1. Zr$_{2}$N$_{2}$O in #139: HSE06 computed VBM–CBM gap 2.70 eV
2. ordered In$_{0.5}$Al$_{0.5}$Se in #2: HSE12s computed VBM–CBM gap 0.82 eV
3. PtCu2 in I41/amd, (101) surface, 10.9 Å film: MS-PBEl computed VBM–CBM gap 0.00 eV
4. BaPdSi3 in I4mm: HSE06 computed VBM–CBM gap 0.00 eV
5. Ba$_{2}$InO$_{3}$Cl(100) surface in #129, d$_{slab}$ = 8.4 Å: HISS computed VBM–CBM gap 3.41 eV
6. vanadium(IV) oxyfluoride in #44, 2D form, 1L: LDA+U computed VBM–CBM gap 2.03 eV
7. germanium(IV) oxide, slab model of the (001) surface, roughly 10 Å in thickness, outermost O sites occupied by Se: HSE06 computed VBM–CBM gap 3.00 eV
8. CoPtCu2 in I-4m2: PBEsol computed VBM–CBM gap 0.00 eV
9. As$_{7}$P in #1: HSE06+D3(BJ) computed VBM–CBM gap 0.32 eV
10. NbSn$_{2}$Te$_{4}$Se$_{2}$ in #12: OFR2 computed VBM–CBM gap 0.00 eV
11. AgHg$_{2}$InSe$_{4}$ in #40: HSE06 computed VBM–CBM gap 0.00 eV
12. VSnO$_{2}$(11$\bar{2}$0) surface in #166, d$_{slab}$ = 6.1 Å: HSE03 computed VBM–CBM gap 0.00 eV
13. IrInO$_{4}$(001) surface in #14, d$_{slab}$ = 5.2 Å: PBEsol computed VBM–CBM gap 0.18 eV
14. MgZn4Se5 in I-4, (100) surface, 18.0 Å film: HSE06 computed VBM–CBM gap 2.02 eV
15. Zr$_{3}$Co$_{2}$Cu$_{3}$(10$\bar{1}$0) surface in #189, d$_{slab}$ = 17.0 Å: HSEsol computed VBM–CBM gap 0.00 eV
16. Ta4Cr in I4/m, (100) surface, 7.2 Å film: r2SCAN computed VBM–CBM gap 0.00 eV
17. ZnInAsTe in #160: HSE06 computed VBM–CBM gap 0.91 eV
18. W$_{2}$CoNi(010) surface in #12, d$_{slab}$ = 6.9 Å: HSE06 computed VBM–CBM gap 0.00 eV
19. YSiTe$_{3}$ in #162, 2D form, 3-layer-thick film: optB88-vdW computed VBM–CBM gap 0.96 eV
20. Rb$_{2}$SrSn$_{2}$Se$_{4}$(010) surface in #12, d$_{slab}$ = 4.2 Å: r2SCAN+D3(BJ)-ATM computed VBM–CBM gap 1.43 eV
21. ZrPd$_{2}$Si$_{2}$(010) surface in #36, d$_{slab}$ = 11.2 Å: HSE06 computed VBM–CBM gap 0.00 eV
22. trihafnium tetranitride in #62: evGW@r2SCAN computed VBM–CBM gap 1.75 eV; vs observed: Hf3N4 (I-43d): band gap = 2.05 eV (soft X-ray absorption and emission spectroscopy)
23. cesium tetrahydridoborate(001) surface in #216, d$_{slab}$ = 7.2 Å: evGW0@r2SCAN (remark: doubtful) computed VBM–CBM gap 9.44 eV
24. Y$_{4}$SnC$_{2}$Bi(11$\bar{2}$0) surface in #187, d$_{slab}$ = 9.0 Å: r2SCAN computed VBM–CBM gap 0.00 eV